Task: estimate the r²SCAN result for cubic Al2 Ru1 Ti1 (F-43m, No. 216) (remark: without LO-TO splitting).
Answer: highest phonon wavenumber at q = 0 (without LO–TO splitting) 386 1/cm

Task: estimate the GGA-PBEsol result for HfMoC (P3m1) (remark: without LO-TO splitting).
Answer: highest phonon wavenumber at q = 0 (without LO–TO splitting) 632 1/cm

Task: estimate the PET-OMAD-S (machine-learned potential) result for half-Heusler MgCuSb (F-43m, No. 216) (remark: without LO-TO splitting).
Answer: highest phonon wavenumber at q = 0 (without LO–TO splitting) 218 1/cm

Task: estimate the LDA result for half-Heusler NbCoSb (remark: without LO-TO splitting).
Answer: highest phonon wavenumber at q = 0 (without LO–TO splitting) 237 1/cm

Task: estimate the GGA-PBEsol result for cubic ScN ((001)-plane biaxial strain: +0.75%) (remark: without LO-TO splitting).
Answer: highest phonon wavenumber at q = 0 (without LO–TO splitting) 319 1/cm
Measurements on ScN (Fm-3m) find a highest zone-centre phonon of 340.7 cm⁻¹ (film, spectroscopic ellipsometry).

Q: What does GGA-PBEsol give for rock-salt NaCl ((001)-plane biaxial strain: -0.75%) (remark: doubtful; without LO-TO splitting)?
A: The highest phonon wavenumber at q = 0 (without LO–TO splitting) is 182 1/cm.
Experiment gives NaCl (Fm-3m) a highest zone-centre phonon of 164 cm⁻¹ (film, far-infrared transmission).

Q: What does GFN1-xTB (tight binding) give for β-Sn (I41/amd) (remark: without LO-TO splitting)?
A: The highest phonon wavenumber at q = 0 (without LO–TO splitting) is 207 1/cm.
Experiment gives Sn (I41/amd) a highest zone-centre phonon of 132.5 cm⁻¹ (β-Sn, Γ5 mode, neutron scattering).

Task: estimate the GGA-PBEsol result for cubic CdF<sub>2</sub> (remark: without LO-TO splitting).
Answer: highest phonon wavenumber at q = 0 (without LO–TO splitting) 304 1/cm
When CdF2 (Fm-3m) is measured, the highest zone-centre phonon is 315 cm⁻¹ (300 K, Raman scattering).

Task: estimate the PET-OMAD-S (machine-learned potential) result for hexagonal Al3 Rh1 (P-6m2, No. 187) (remark: without LO-TO splitting).
Answer: highest phonon wavenumber at q = 0 (without LO–TO splitting) 348 1/cm

Task: estimate the GGA-PBEsol result for chalcopyrite NaPN<sub>2</sub> ((001)-plane biaxial strain: +3%) (remark: without LO-TO splitting).
Answer: highest phonon wavenumber at q = 0 (without LO–TO splitting) 1057 1/cm

Q: What does PET-OMAD-S (machine-learned potential) give for cubic Ni3 Pb1 (Pm-3m, No. 221) (remark: without LO-TO splitting)?
A: The highest phonon wavenumber at q = 0 (without LO–TO splitting) is 227 1/cm.

Task: estimate the PET-OMAD-S (machine-learned potential) result for tetragonal ZrH<sub>2</sub> (under an applied pressure of 5 GPa) (remark: without LO-TO splitting).
Answer: highest phonon wavenumber at q = 0 (without LO–TO splitting) 1298 1/cm

Task: estimate the GGA-PBEsol result for B2 YZn (Pm-3m, No. 221) (remark: without LO-TO splitting).
Answer: highest phonon wavenumber at q = 0 (without LO–TO splitting) 145 1/cm

Q: What does GGA-PBEsol give for zinc-blende ZnS (F-43m) (remark: without LO-TO splitting)?
A: The highest phonon wavenumber at q = 0 (without LO–TO splitting) is 280 1/cm.
In the lab, it shows a highest zone-centre phonon of 276.9 cm⁻¹ (inelastic neutron scattering at room temperature).

Q: What does GGA-PBEsol give for zinc-blende AlP (F-43m, No. 216) ((110)-plane biaxial strain: +1.6%) (remark: without LO-TO splitting)?
A: The highest phonon wavenumber at q = 0 (without LO–TO splitting) is 425 1/cm.
Experiment gives unstrained AlP (F-43m) a zone-centre TO phonon of 54.6 meV, or 440 cm⁻¹ (300 K).

Task: estimate the GGA-PBEsol result for Sc3InN4 (R-3m) (remark: without LO-TO splitting).
Answer: highest phonon wavenumber at q = 0 (without LO–TO splitting) 634 1/cm

Q: What does EAM (force field) give for trigonal Al1 Cu1 Pt2 (P3m1, No. 156) (remark: without LO-TO splitting)?
A: The highest phonon wavenumber at q = 0 (without LO–TO splitting) is 277 1/cm.

Q: What does PET-OMat-S (machine-learned potential) give for trigonal Ag1 Cu1 Ru1 (P3m1, No. 156) (remark: without LO-TO splitting)?
A: The highest phonon wavenumber at q = 0 (without LO–TO splitting) is 221 1/cm.

Q: What does MACE-MPA-0 (machine-learned potential) give for trigonal Al1 Ga1 N3 Sc1 (P3m1, No. 156) (remark: without LO-TO splitting)?
A: The highest phonon wavenumber at q = 0 (without LO–TO splitting) is 668 1/cm.

Q: What does GGA-PBEsol give for Ta3Ru2W (P4/mmm) (remark: without LO-TO splitting)?
A: The highest phonon wavenumber at q = 0 (without LO–TO splitting) is 203 1/cm.

Task: estimate the PET-OMat-S (machine-learned potential) result for rhombohedral C1 Y2 (R-3m, No. 166) (uniaxially strained by -1.5% along [0001]) (remark: without LO-TO splitting).
Answer: highest phonon wavenumber at q = 0 (without LO–TO splitting) 375 1/cm

Q: What does PET-MAD-S 1.6 (machine-learned potential) give for fluorite-type CoSi<sub>2</sub> (uniaxially strained by +1.5% along [001]) (remark: without LO-TO splitting)?
A: The highest phonon wavenumber at q = 0 (without LO–TO splitting) is 315 1/cm.

Q: What does PET-OMAD-S (machine-learned potential) give for trigonal Si3 Sn1 (P3m1, No. 156) (remark: without LO-TO splitting)?
A: The highest phonon wavenumber at q = 0 (without LO–TO splitting) is 455 1/cm.

Q: What does GGA-PBEsol give for wurtzite CdS ((0001)-plane biaxial strain: +1%) (remark: without LO-TO splitting)?
A: The highest phonon wavenumber at q = 0 (without LO–TO splitting) is 292 1/cm.
Experimentally, CdS (F-43m) has a highest zone-centre phonon of 246 cm⁻¹ (film, 4.1 nm, 100 K, in situ resonant Raman).

Task: estimate the GGA-PBEsol result for rock-salt SnTe (remark: doubtful; without LO-TO splitting).
Answer: highest phonon wavenumber at q = 0 (without LO–TO splitting) 27 1/cm
As measured, it has a zone-centre TO phonon of 3.2 meV (rock salt, 4 K).

Task: estimate the PET-OMat-S (machine-learned potential) result for VCoSi (F-43m) (remark: without LO-TO splitting).
Answer: highest phonon wavenumber at q = 0 (without LO–TO splitting) 357 1/cm

Q: What does GGA-PBEsol give for AlB2-type NbB<sub>2</sub> (uniaxially strained by +1% along [0001]) (remark: without LO-TO splitting)?
A: The highest phonon wavenumber at q = 0 (without LO–TO splitting) is 822 1/cm.

Q: What does GGA-PBEsol give for tetragonal K1 Li1 Se1 (P4/nmm, No. 129) (remark: without LO-TO splitting)?
A: The highest phonon wavenumber at q = 0 (without LO–TO splitting) is 370 1/cm.

Task: estimate the GGA-PBEsol result for trigonal Al1 B1 P2 (P3m1, No. 156) (remark: without LO-TO splitting).
Answer: highest phonon wavenumber at q = 0 (without LO–TO splitting) 695 1/cm

Task: estimate the GGA-PBEsol result for 3C-SiC (F-43m, No. 216) (uniaxially strained by +1.6% along [110]) (remark: without LO-TO splitting).
Answer: highest phonon wavenumber at q = 0 (without LO–TO splitting) 788 1/cm
Experiment gives unstrained SiC (3C (zinc blende), F-43m) a highest zone-centre phonon of 797.5 cm⁻¹ (292 K, FTIR reflectance).

Task: estimate the GGA-PBEsol result for 2H-AgAlO<sub>2</sub> (under an applied pressure of 8 GPa) (remark: without LO-TO splitting).
Answer: highest phonon wavenumber at q = 0 (without LO–TO splitting) 819 1/cm
As measured, AgAlO2 (3-layer polytype, R-3m) at ambient pressure has a highest zone-centre phonon of 711 cm⁻¹ (powder, Raman).

Q: What does CHGNet 0.3.0 (machine-learned potential) give for rhombohedral GeTe ((11-20)-plane biaxial strain: +2%) (remark: doubtful; without LO-TO splitting)?
A: The highest phonon wavenumber at q = 0 (without LO–TO splitting) is 66 1/cm.
Experimentally, unstrained GeTe (rhombohedral, R3m) has a highest zone-centre phonon of 140 cm⁻¹ (A1 mode, Raman).